DFT results

CrKBr3 [Pnma] was studied in r2SCAN meta-GGA, where its density equals 3.82 g/cm³, its energy above competing phases equals 9 meV/atom and its cohesive energy equals 3.06 eV/atom. NaO5H9 [Pm] was studied in a learned potential, which relaxed it where DFT didn't, where its volume, as a learned potential alone relaxes it equals 8.57 Å³ per atom, its formation energy, as a learned potential alone relaxes it equals -1.182 eV per atom and its energy above rivals, as a learned potential alone relaxes it equals 38 meV per atom. Y3Sc3CoPd2 [P-62m] was studied in DFT (PBE), where its density equals 5.56 g/cm³, its energy above competing phases equals 15 meV/atom, its cohesive energy equals 4.65 eV/atom and its states at Fermi level equals 1.42 per eV per atom. Within HSEsol, SnGaAgSe4 [I-4] is found to have a magnetic moment of 0.00 μB per atom. Within r2SCAN meta-GGA, Sc6Y2O3 [I4/mmm] is found to have a formation energy of -1.55 eV per atom. Within r2SCAN meta-GGA, MoKF4 [Cmcm] is found to have a largest atomic moment of 1.65 μB, a magnetisation of 0.00 T and a lead of parallel spins over the best other order of -60 meV per magnetic atom. WCdSr2O6 [P2_1/c] was studied in r2SCAN meta-GGA, where its formation energy equals -2.63 eV per atom. β-PbO was studied in HSE06+D3, where its computed least direct gap equals 3.20 eV, its density equals 10.03 g/cm³ and its energy above competing phases equals 10 meV/atom. Experiment gives it a density of 9.45 g/cm³ (yellow form). Experiment gives PbO (P4/nmm) a smallest direct gap of 2.84 eV (300 K, optical absorption).